Computed values

At the DFT-HSE06 level, Hf2Nb2N3 (#44) shows a calculated E_g of 0.00 eV.
At the HISS level, Rb4I3BrF4 (#38) shows an average volume per atom of 29.8 Å³/atom.
According to MACE-MPA-0 (machine-learned potential), HfRuCuSi2 (#119) (+1.5% biaxial strain in the (001) plane) has a lowest optical phonon frequency at Γ (imaginary shown as negative) of 82.23 1/cm.
According to DFT-r2SCAN, Cu2CdTiS4 (I-42m) (-1.5% uniaxial strain along [100]) has a c of 10.66 angstrom, a theoretical density of 4.308 g/cm³, a mean nearest-neighbor separation of 2.323 angstrom, a shortest bond length from Ti to its first coordination sphere of 2.291 angstrom, a distance from Ti to its farthest first-shell neighbor of 2.291 angstrom and an average transverse strain of 0.635 %.
At the DFT (LDA) level, D03 Cu3Al (+2% biaxial strain in the (111) plane) shows a lowest optical phonon frequency at Γ (imaginary shown as negative) of 165.6 1/cm.
According to DFT-PBEsol, Sc2O2S (#15) has an average volume per atom of 13.6 Å³/atom. As measured, Sc2O2S (P63/mmc) has a volume of 13.43 Å³/atom (diffraction).
At the rev-vdW-DF2 level, ZnCd2Al3Bi3Te3 (Cm) (remark: doubtful: it includes the strain energy of another functional's geometry) shows a heat of formation of -0.16 eV atom⁻¹.
According to r2SCAN+rVV10, Ti4TaCo3 (P4/mmm) has an average volume per atom of 13.9 Å³/atom.
At the DFT-r2SCAN level, CdZn2S3 (Cc) shows a direction-averaged optical dielectric constant of 5.482 and a mean long-wavelength refractive index of 2.341.
At the SevenNet-0+D3(BJ) (machine-learned potential) level, MgCd2Zn2O5 (#160) (+2% biaxial strain in the (10-10) plane) shows a strain energy per atom of 4.971 meV/atom and a half-trace of the in-plane stress tensor (compression negative) of 2.914 GPa.
At the DFT (LDA) level, MgCd2SeSTe (#8) (remark: doubtful: it includes the strain energy of another functional's geometry) shows a heat of formation of -0.70 eV atom⁻¹.
At the DFT-HSE06 level, layered hexagonal MgMoN2 shows a calculated E_g of 1.22 eV.